Simulation summary

Ga3SbN4 (Cm) was studied in WC, where its calculated band gap equals 0.28 eV.
Within PBE0@PBE, WTeO6 (R-3) is found to have a calculated band gap of 4.19 eV.
Within B3LYP, AlGaInP3 (P3m1) is found to have a calculated band gap of 2.36 eV.
When GaP0.25As0.75 (alloy, F-43m) is measured, the band gap is 1.72 eV (film, photoluminescence). ordered GaP0.25As0.75 (Pmm2) was studied in HSE06 hybrid DFT, where its calculated band gap equals 1.36 eV.
Experiment gives unstrained Mg (hex, P63/mmc) a band gap of 0 eV (a metal, no gap). Within DFT-LDA, hcp Mg (P6_3/mmc) (+2.25% uniaxial strain along [11-20]) is found to have a calculated band gap of 0.00 eV.
Within WC, ZrSnO4 (Cmmm) is found to have a calculated band gap of 2.13 eV.
Measurements on SiO2 (P3221) find a band gap of 9.0 eV (quartz, approximate). Within HSE06@PBE, α-quartz SiO2 is found to have a calculated band gap of 7.69 eV.
As measured, unstrained TiBaO3 (P4mm) has a band gap of 3.25 eV. Within PBEsol0, tetragonal TiBaO3 (-0.8% biaxial strain in the (110) plane) is found to have a calculated band gap of 3.90 eV.
Co5Ru (Amm2) (-3% biaxial strain in the (100) plane) was studied in DFT (PBE), where its calculated band gap equals 0.00 eV.
Within HSE06@PBE, HfZr3O8 (P-4m2) (+1.5% biaxial strain in the (001) plane, other dimensions held) is found to have a calculated band gap of 5.89 eV.
SnZnCdO4 (Imma) was studied in HSE06@PBE, where its calculated band gap equals 2.08 eV.
In3P2Sb (P3m1) (-2% biaxial strain in the (0001) plane) was studied in HSE06 hybrid DFT, where its calculated band gap equals 0.00 eV.
Ta2SrBa3O9 (P-3m1) (-2% biaxial strain in the (11-20) plane) was studied in HSE06@PBE, where its calculated band gap equals 5.11 eV.
In experiments on unstrained HfO2 (phase not stated), the band gap is 5.65 eV (indirect). HfO2 (P4_2/nmc) (+3% uniaxial strain along [001]) was studied in HSE06@PBE, where its calculated band gap equals 6.53 eV.
ordered In0.25Ga0.75Se0.5S0.5 (P3m1) (+3.6% biaxial strain in the (0001) plane) was studied in HSEsol, where its calculated band gap equals 0.94 eV.
Within HSE03, cubic perovskite RuBaO3 (Pm-3m) is found to have a calculated band gap of 0.00 eV.
Within r2SCAN meta-GGA, FeGeO3 (C2/c) (+3% biaxial strain in the (001) plane) (remark: doubtful: the gap is so narrow that the bands may be crossed or inverted) is found to have a calculated band gap of 0.14 eV.
Within r2SCAN+rVV10, SnZrS2Se2 (Pm) (+3.6% biaxial strain in the (100) plane) is found to have a calculated band gap of 0.00 eV.
PtRhNb6 (P4/mmm) was studied in DFT (PBE), where its calculated band gap equals 0.00 eV.
rutile FeF2 (P42/mnm) was studied in r2SCAN meta-GGA, where its calculated band gap equals 1.21 eV.
Al2GaYN4 (Pmm2) was studied in r2SCAN meta-GGA, where its calculated band gap equals 0.73 eV.
Within HSE06@PBE, SnZnO2 (P4mm) (on the lattice of CdSnO2) is found to have a calculated band gap of 2.10 eV.
As measured, Ta2O5 (orthorhombic) has a band gap of 4.1 eV. Within MS2, Ta2O5 (I4/mmm) is found to have a calculated band gap of 1.83 eV.
Within DFT-LDA, Be4TeO7 (F-43m) (at 6 GPa) is found to have a calculated band gap of 1.20 eV.
Within DFT (PBE), Mg2CdPAs (P3m1) (+2.4% biaxial strain in the (0001) plane) is found to have a calculated band gap of 0.34 eV.
Measurements on HgTe (zincblende, F-43m) find a band gap of 0.0 eV (298 K, zero-gap, direct). cinnabar HgTe was studied in PBE0@PBE, where its calculated band gap equals 1.24 eV.
Sn2Cu3Ni3 (Pm) (+1.5% uniaxial strain along [001]) was studied in RPBE, where its calculated band gap equals 0.00 eV.
Within HSE06@PBE, Ge4OS3 (Pm) (-1.6% uniaxial strain along [010]) is found to have a calculated band gap of 1.43 eV.
Measurements on MnTe (P63/mmc) find a band gap of 1.3 eV (roughly, an indirect gap, at liquid-helium temperature, on a bulk sample). MnTe (P6_3/mmc) (+0.5% biaxial strain in the (11-20) plane) was studied in DFT-LDA, where its calculated band gap equals 0.00 eV.
Within DFT (PBEsol), a sheet of CrAsS4 (+0.75% biaxial strain in its plane) (remark: not the ground state) is found to have a calculated band gap of 0.00 eV.
Experiment gives SnCdO3 (Pnma) an optical gap of 3.0 eV (at an unstated temperature). SnCdO3 (C2/m) was studied in HSE06@PBE, where its calculated band gap equals 2.04 eV.
Measurements on ZnTiO3 (R-3) find a band gap of 3.1 eV. ZnTiO3 (Imma) was studied in PBEsol+U, where its calculated band gap equals 2.50 eV.